platinum palladium germanide Pt$_{2}$PdGe in No. 69, Fe$_{Pt}$ (13-fold site), 1 out of 16 / HSE / density of states within about 0.4 eV of the Fermi energy 0.247 states/eV per atom / spin polarization near E$_{F}$ -13.40 % / net spin magnetisation per cell 3.319 μB / maximum site-projected spin moment 3.425 μB
MgCu$_{2}$SiSe$_{3}$Te in No. 8 / r²SCAN / unit-cell edge length a 8.221 angstrom / b 8.181 angstrom / c-axis length 6.846 angstrom
copper zinc telluride CuZnTe$_{2}$ in No. 156, (11-20) surface, film thickness 6.2 Å / HSEsol (remark: doubtful: it includes the strain energy of another functional's geometry) / surface energy σ 0.41 J/m²
La3Zn2Ga in Cmmm, (100) surface, 7.8 Å film / HSE / E$_{vac}$ − E$_{F}$ 3.10 eV
Cs2Rh2SeS3 in Cm / r²SCAN / average volume per atom 23.2 A^3/atom
CaW2B6 in Immm, neutral B vacancy (3-fold site), 27-atom cell / r²SCAN / mean radial displacement of the defect's first coordination shell (positive outward) 0.089 angstrom / max. displacement of host atoms 0.324 angstrom
Sc-Li-Ga compound Sc$_{2}$LiGa$_{2}$ in No. 127 / r²SCAN / density of states within about 0.4 eV of the Fermi energy 0.683 states/eV per atom
Mg$_{3}$Cd$_{3}$STe$_{5}$ in No. 156, V$_{S}^{0}$, 48-atom supercell / r²SCAN / calculated widest DOS gap near the Fermi level E$_{F}$ 0.847 eV / calculated energy gap between occupied and unoccupied states 0.847 eV
Mn-Ni-Cu compound MnNi$_{2}$Cu in No. 139, (100) surface, film thickness 5.4 Å / GGA-PBEsol / E$_{vac}$ − E$_{F}$ 4.75 eV
magnesium platinum palladium antimonide MgPt$_{4}$PdSb in No. 123 / LAK / density of states within about 0.4 eV of the Fermi energy 0.369 states/eV per atom
Ta-Ru-Co compound TaRuCo$_{2}$ in No. 139 / v2-sregTM / density of states within about 0.2 eV of the Fermi energy 0.726 states/eV per atom / mean carrier speed at the Fermi energy 3.305 10⁵ m/s
PdAuCuSn2 in P3m1, (11-20) surface, 8.8 Å film / N12 / E$_{vac}$ − E$_{F}$ 4.13 eV
Ca-Sc-Zn compound CaScZn$_{4}$ in No. 216 / LDA / density of states within about 0.4 eV of the Fermi energy 0.585 states/eV per atom
Sc-Ru-Ni compound Sc$_{3}$Ru$_{2}$Ni in No. 123 / r²SCAN+SOC / density of states within about 0.4 eV of the Fermi energy 0.516 states/eV per atom
AgNO$_{3}$ in No. 18, Cd$_{Ag}$, 1 out of 8 / AM05 (remark: doubtful: it includes the strain energy of another functional's geometry) / substitution energy E$_{sub}$ -0.29 eV
MgSc3Pd2 in P4/mmm, (110) surface, 9.5 Å film / GGA-PBEsol / surface energy σ 1.27 J/m²
VPt4 in I4/m / r²SCAN+SOC (remark: doubtful: it includes the strain energy of another functional's geometry) / formation energy per atom -0.38 eV per atom
manganese nitride MnN in No. 139, P$_{N}$, 1 out of 16 / r²SCAN (remark: doubtful) / net spin magnetisation per cell 0.271 μB
orthorhombic inverse perovskite Sr$_{3}$SiO, (001) surface, film thickness 14.1 Å / AM05 (remark: doubtful) / calculated E$_{g}$ (direct) 0.417 eV; vs experiment: Sr3SiO (Pnma): optical gap = 0.84 eV (from a Tauc plot for a direct gap, at room temperature, by diffuse reflectance, on a pressed powder)
silver cobalt manganese selenide AgCo$_{4}$MnSe$_{8}$ in No. 216 / GGA-PBEsol / total magnetic moment per atom 0.29 Bohr magnetons per atom
manganese platinum oxide MnPt$_{3}$O$_{8}$ in No. 166, free-standing 2D crystal, 1-layer slab / rVV10 (remark: not the ground state) / electron affinity χ 6.37 eV
CaPb2O2Cl2 in C2/m / rVV10 / VRH shear modulus G 14.01 GPa / polycrystalline Young's modulus (Hill) 36.74 GPa / ν$_{H}$ 0.311
Sc2TiNbGe2 in P-4m2, (001) surface, 7.3 Å film / r²SCAN / surface energy σ 1.03 J/m²
Ag-Sn compound Ag$_{3}$Sn in No. 139, (100) surface, film thickness 8.4 Å / LDA (remark: doubtful: the k-mesh, or the interpolation on it, may be too coarse) / density of states within about 0.2 eV of the Fermi energy 0.417 states/eV per atom
titanium tantalum selenide TiTa$_{2}$Se$_{4}$ in No. 12, (110) surface, film thickness 13.1 Å / HSE / total magnetic moment per atom 0.21 Bohr magnetons per atom
Ti-Mn-Fe compound Ti$_{2}$MnFe in No. 225, (110) surface, film thickness 4.1 Å / GGA-PBEsol / total magnetic moment per atom 0.55 Bohr magnetons per atom
Cd5Zn2Se3Te4 in R3m / HSE / calculated widest DOS gap near the Fermi level E$_{F}$ 1.037 eV / calculated energy gap between occupied and unoccupied states 1.037 eV
HgZn$_{2}$S$_{2}$Se in No. 160 / r²SCAN+D3(BJ) / electron effective mass m* 0.10 m_e
Ti-Ag compound Ti$_{2}$Ag in No. 139, W$_{Ag}$, 1 out of 9 / OFR2 / density of states within about 0.4 eV of the Fermi energy 0.711 states/eV per atom
Gd$_{2}$B$_{3}$C$_{2}$ in No. 65, (100) surface, film thickness 8.5 Å / HSE / calculated bandgap 0.00 eV
Sr$_{2}$CuP$_{2}$O$_{8}$ in No. 12, O$_{i}^{0}$, 26-atom supercell / HSE (remark: not the ground state) / calculated energy gap between occupied and unoccupied states 3.383 eV / net spin magnetisation per cell 2 μB / maximum site-projected spin moment 0.778 μB
NbSi$_{3}$C$_{4}$ in No. 6, N$_{C}$ (site 1 of 8), 1 out of 16 / r²SCAN / unit-cell edge length a 5.517 angstrom / b 3.116 angstrom / c-axis length 10.46 angstrom / avg. dopant–NN distance (4 neighbors) 1.978 angstrom / change in cell volume per atom -0.539 %